DFT results

- FeCoPd (Imm2): GGA-PBEsol lattice constant a 2.630 Å, lattice constant b 3.470 Å, lattice constant c 8.084 Å
- GaAl (Pm): PW91 (remark: doubtful) density of states within about 0.4 eV of the Fermi level 0.328 states/eV per atom
- Li$_{3}$AlGa$_{2}$O$_{6}$ (C2/m): GGA-PBEsol electron effective mass 0.45 m_e
- SiC (Cm): WC (remark: doubtful) density of states within about 0.4 eV of the Fermi level 0.127 states/eV per atom
- ilmenite-type MgSiO$_{3}$, (0001) surface, 4.6 Å film: PBEsol+D3 (remark: doubtful: it includes the strain energy of another functional's geometry) surface energy 1.72 J/m2
- bcc Au, (1 1 1) surface, 3.7 Å film: GGA-PBE work function 5.03 eV [observed: Au (Fm-3m): work function 5.3 eV (single crystal, (111) face)]
- InGaPSb (P3m1), (11$\bar{2}$0) surface, 8.4 Å film: HSE electron affinity 3.61 eV
- NbAs (I4$_{1}$md), (1 1 0) surface, 7.3 Å film: GGA-PBE work function 3.99 eV
- zircon-type ScPO$_{4}$, germanium on the phosphorus site (Ge$_\text{P}$), 1 in 6: r²SCAN (remark: doubtful: the moment doesn't fit the electron count, so bands are partly filled on this k-mesh) net spin moment of the cell 0.792 μB, largest spin moment on one atom 0.084 μB
- VTiCN (R3m), (11-20) surface, 8.8 Å film: MACE-MPA-0 (machine-learned potential) surface energy 2.44 J/m2
- GeSSe (P3m1), sheet, 4 layers: PBEsol0 (remark: doubtful: the step to a band edge, which was taken from another method's bands, may not hold here) ionization potential 6.84 eV
- Sn$_{2}$Pt$_{2}$Se$_{7}$S, sheet: revPBE (remark: doubtful: it includes the strain energy of another functional's geometry) formation energy -0.33 eV/atom
- rock-salt HfN (Fm-3m), Sc substituting for Hf, 1 in 27: r²SCAN density of states within about 0.4 eV of the Fermi level 0.264 states/eV per atom
- TlAsCl$_{4}$ (Cmmm): GGA-PBEsol lattice constant a 9.627 Å, lattice constant b 9.786 Å, lattice constant c 3.764 Å, density 3.944 g/cm³, mean distance to the nearest neighbour 2.570 Å, mean distance from As to its 6 nearest neighbours 2.507 Å
- Ta$_{2}$NbGe$_{6}$ (C222), aluminum on the germanium site (Al$_\text{Ge}$) (next to 5 Ge, 3 Nb and 2 Ta), 1 in 24: GGA-PBE lattice constant a 4.992 Å, lattice constant b 8.659 Å, lattice constant c 6.822 Å, mean distance from the doped site to its 10 nearest neighbours 2.802 Å, change in volume per atom -0.083 %
- InSbSe$_{3}$, sheet: HSE (remark: doubtful) electron affinity 5.01 eV
- 1T-NbS$_{2}$, under +1% of biaxial strain in the (0001) plane: LDA density of states within about 0.4 eV of the Fermi level 0.519 states/eV per atom
- AlGaP$_{2}$ (Pmmn), (0 0 1) surface, 14.4 Å film: RPBE density of states within about 0.2 eV of the Fermi level 0.366 states/eV per atom
- PbGe (F$\bar{4}$3m), (1 1 0) surface, 11.4 Å film: r²SCAN (remark: doubtful: it includes the strain energy of another functional's geometry) surface energy 0.61 J/m2
- AlN (F$\bar{4}$3m): GGA-PBE volume 10.7 Å³/atom [observed: AlN (P63mc): volume 10.43 Å³/atom (diffraction)]
- HgZnS$_{2}$ (P6$_{3}$mc), neutral sulfur vacancy (V$_\text{S}$) (next to 1 Hg and 3 Zn), 32-atom cell, from the pure elements: RPBE (remark: doubtful: it includes the strain energy of another functional's geometry) formation energy 1.68 eV
- TaNbSi (P3m1): GGA-PBE lattice constant a 3.355 Å, lattice constant c 5.458 Å, density 9.425 g/cm³, mean distance to the nearest neighbour 2.558 Å, shortest distance between two atoms 2.553 Å
- MgZnO$_{2}$ (R3m), (11$\bar{2}$0) surface, 9.8 Å film: HSE06@PBE calculated band gap 3.54 eV [observed: MgZnO2 (alloy, P63mc): band gap 4.5 eV (film)]
- SnPtS3Se (Pm): GLLB-SC calculated smallest direct gap 1.249 eV
- InScN$_{2}$ (Cm): GGA-PBEsol calculated widest gap near the Fermi level 1.708 eV, calculated gap between filled and empty levels 1.708 eV
- lonsdaleite-type Sn: GGA-PBE (remark: doubtful) density of states within about 0.2 eV of the Fermi level 0.042 states/eV per atom
- TaSiC$_{2}$ (P3m1), neutral carbon vacancy (V$_\text{C}$) (site 4 of 6), 36-atom cell, from the pure elements: PET-OMAD-S (machine-learned potential) formation energy 2.52 eV
- Zn$_{2}$TiSnO$_{6}$ (R3): GGA-PBEsol highest zone-centre vibration of the computed cell 712.1 cm⁻¹, energy of mixing from ZnTiO3 and ZnSnO3 in the R3c structure 13.51 meV/atom
- MgLiBi (F$\bar{4}$3m), (1 1 0) surface, 11.6 Å film: PET-OMat-S (machine-learned potential) (remark: doubtful: the cells may differ in a second way, such as a distortion that only some of them made, so their differences needn't come from the stated change) surface energy 0.09 J/m2
- PbSi$_{2}$Ge$_{3}$ (I$\bar{4}$m2), (1 0 0) surface, 6.2 Å film: PET-OMAD-S (machine-learned potential) surface energy 0.78 J/m2
- Ge4Si (C2/m), As substituting for Si, 25% As: r²SCAN lattice constant a 13.27 Å, lattice constant b 4.020 Å, lattice constant c 9.793 Å, mean distance from the doped site to its 4 nearest neighbours 2.509 Å, change in volume per atom 2.186 %
- ScInAlAs$_{3}$ (P3m1): GGA-PBE density of states within about 0.4 eV of the Fermi level 0.320 states/eV per atom